Calculated properties

| crystal | symmetry | functional | result | observed |
|---|---|---|---|---|
| CoF3 | I4/mmm | r²SCAN+U | volume 12.8 Å³ per atom | CoF3 (R-3c): volume = 12.09 Å³/atom (diffraction) |
| AlCrO3 | R-3 | constrained RPA (on PBEsol's bands without spin) | repulsion U in the frontier d bands by constrained RPA 4.0 eV; Hund's coupling J in the frontier d bands by constrained RPA 0.48 eV; ratio U/W of the frontier d bands by constrained RPA 2.82 | - |